DFT results

According to r2SCAN, Al₂Nb₃HfC₂ (P6₃/mmc, no. 194) has a magnetic moment per atom of 0.00 μB/atom.
At the the study of doping limits (r2SCAN+rVV10, against HSE06's band edges) level, K2(NO2)(NO3) (P1) shows a p-type doping limit relative to the valence band maximum of 2.53 eV.
According to r2SCAN, a defect chalcopyrite cadmium thiogallate(211) slab has an E_surf of 0.58 J/m2.
According to the study of adsorption in HSE06 (starting from r2SCAN's structures), a wolframite-type magnesium molybdate(010) slab (slab: large) has a HSE06 adsorption energy of CO of -0.22 eV, a HSE06 adsorption energy of H₂O of -0.73 eV and a HSE06 adsorption energy difference (CO minus H₂O) of 0.51 eV.
At the r2SCAN level, the (01-13) surface of alpha-Ta2C (P-3m1) shows an E_surf of 3.27 J/m2.
At the r2SCAN+rVV10 level, PtIn32As7P24 (Cmm2) shows a crystal density of 5.10 g/cm3, a ΔE vs. competing phases of 48 meV atom⁻¹, an E_coh of 3.40 eV atom⁻¹ and a density of states at the Fermi energy of 0.12 per eV per atom.
According to r2SCAN+rVV10, MnGaF5 (C2/c) has an atomic volume of 12.5 Å³/atom.
At the r2SCAN level, a Fe₄Nb₄Si₇(100) slab (I4/mmm, no. 139) shows an E_surf of 2.16 J/m2.
At the r2SCAN level, Sc₂₄Ge₇N₁₆S (P-6m2, no. 187) (spin-unpolarized) shows a crystal density of 4.58 g/cm3, an E_coh of 5.96 eV atom⁻¹ and a density of states at the Fermi energy of 0.249 per eV per atom.
At the r2SCAN level, GeSe2 (Fdd2) shows a calculated E_gap of 1.88 eV. As measured, GeSe2 (amorphous) has an optical gap of 2.2 eV (optical absorption).
According to r2SCAN, for its lowest face, YGeO (P4/nmm, no. 129) has a γ_s of 0.76 J/m2 and a work function of 3.79 eV.
At the r2SCAN+rVV10 level, a RuHg₁₂Mg₃S₁₆(131) slab (Fmm2, no. 42) shows an E_surf of 0.49 J/m2.
At the HSE06 level, Cu₅GeO₄ (P2₁/c, no. 14) shows a calculated direct gap E_g^dir of 1.72 eV, a calculated SOC-corrected band gap of 1.57 eV, a crystal density of 6.18 g/cm3 and a ΔE vs. competing phases of 168 meV atom⁻¹.
At the r2SCAN level, a sulfur interstitial defect in TaTi₄N₄ (I4/m, no. 87) (remark: with one N atom pushed out of its site, with the framework broken) shows a S binding energy (one added atom) of -0.44 eV.
At the r2SCAN level, C11b niobium disilicide (I4/mmm, no. 139) shows an elastic shear modulus of 141 GPa and a Young's modulus of elasticity of 335 GPa. Measurements on NbSi2 (P6222) find a shear modulus of 153.2 GPa (single crystal, resonant ultrasound spectroscopy) and a Young's modulus of 362.8 GPa.
According to r2SCAN, a neutral Se vacancy in CuZn2InSe4 (I-42m) has a change in total cell magnetization due to one vacancy of 0.00 Bohr magnetons.
At the r2SCAN+D4 level, Bi₂GeS₄ (R3m, no. 160) shows a magnetic moment per atom of 0.00 μB/atom.
At the r2SCAN level, Co2CrAl (Fm-3m) shows a magnetic moment per atom of 0.75 μB/atom. When it is measured, the saturation moment per atom is 0.325 μB (approximate value, sample possibly site-disordered).
According to r2SCAN+rVV10, Sc₅GeTe₄ (R-3m, no. 166) has a magnetic moment per atom of 0.00 μB/atom.
According to r2SCAN, a high-pressure cesium pentaborate(100) slab has an adsorption energy of the undissociated H₂ molecule with the r²SCAN meta-GGA of -0.08 eV.
At the PBEsol level, Y2Ir2O7 (Fd-3m) shows a crystal density of 8.67 g/cm3, a ΔE vs. competing phases of -17 meV atom⁻¹ and a density of states at the Fermi energy of 0.58 per eV per atom.
At the G0W0 from r2SCAN (with r2SCAN's spin-orbit coupling added) level, Cd2ZnS3 (Cmc21) shows a calculated E_g^dir (G0W0+SOC) of 2.75 eV and a calculated G₀W₀+SOC gap difference E_g(direct) − E_g(fundamental) of 0.00 eV.
At the HSE06+D3 level, SnCu₂Se₂S (Cmc2₁, no. 36) shows a calculated direct gap E_g^dir of 0.70 eV, a calculated SOC-corrected band gap of 0.68 eV, a crystal density of 5.64 g/cm3 and a ΔE vs. competing phases of 20 meV atom⁻¹.
According to r2SCAN+rVV10, CuInSe2 (P-4m2) has a surface energy weighted by Wulff facet area fractions of 0.53 J/m2, a dominant facet family's share of the equilibrium crystal shape (ECS) area of 52 %, a flatness of the Wulff polyhedron of 1.54, an elongation of the Wulff polyhedron of 1, a Wulff shape sphericity Ψ of 0.89 and an E_form (5 nm NP) of -0.427 eV atom⁻¹.
At the r2SCAN level, an AlFe₂Tm(001) slab (Pmma, no. 51) shows an E_surf of 1.19 J/m2.
At the r2SCAN level, a zirconium dialuminide(311) slab (Fd-3m, no. 227) shows an electron work function of 4.06 eV.
According to r2SCAN, Li₈Te₂O₉ (P-1, no. 2) has an electron polaron level below the CBM of 3.02 eV, an electron self-trapping energy of 1.31 eV and a Te-centered electron polaron level depth of 3.02 eV.
At the r2SCAN level, SnGe₂Si (I-42d, no. 122) shows a magnetic moment per atom of 0.00 μB/atom.
At the RPBE level, AuAg₇Pd₄ (P1, no. 1) (slab: large) (remark: relaxed again to a volume 9% larger than its try's) shows an adsorption energy of OH calculated with the RPBE functional of 0.84 eV, an adsorption energy of OOH calculated with the RPBE functional of 4.11 eV and a ΔE_OH* − ΔE_OOH* calculated with RPBE of -3.276 eV.
According to r2SCAN, CsYF4 (Cmcm) has a crystal density of 3.74 g/cm3, a ΔE vs. competing phases of 47 meV atom⁻¹ and an E_coh of 5.34 eV atom⁻¹.
According to r2SCAN, ScGdS₃ (Pnma, no. 62) has an enthalpy of formation of -2.29 eV atom⁻¹.
According to the study of doping limits (r2SCAN+rVV10, against HSE06's band edges), In₂MgSe₂S₂ (R-3m, no. 166) has an E_C − E_F at the n-type doping limit of -0.21 eV, a p-type doping limit relative to the valence band maximum of 1.48 eV and a doping limit (lesser of n-type and p-type) of -0.21 eV.